{"compound": "trigonal AlPaGeO6", "space_group": "#163", "method": "HSE06", "calculated Eg [eV]": 4.58}
{"compound": "tetragonal Hg2NbBr5", "space_group": "#107", "method": "HSE06", "calculated Eg [eV]": 0.00}
{"compound": "rhombohedral SrCaNBr", "space_group": "#160", "method": "HSE06", "calculated Eg [eV]": 3.23}
{"compound": "rhombohedral Ag6Se2ClF", "space_group": "#146", "method": "HSE06", "calculated Eg [eV]": 1.03}
{"compound": "monoclinic Ag3ReCl7", "space_group": "#8", "method": "HSE06", "calculated Eg [eV]": 2.64}
{"compound": "CrNbO4", "space_group": "P2/c", "experiment": "CrNbO4 (alloy, P42/mnm): band gap = 2.39 eV (UV-vis diffuse reflectance)", "method": "HSE06", "calculated Eg [eV]": 3.50}
{"compound": "Ce2YSc3P6", "space_group": "C2/m", "method": "HSE06", "calculated Eg [eV]": 0.00}
{"compound": "tetragonal BaHfS3", "space_group": "#127", "method": "HSE06", "calculated Eg [eV]": 1.63}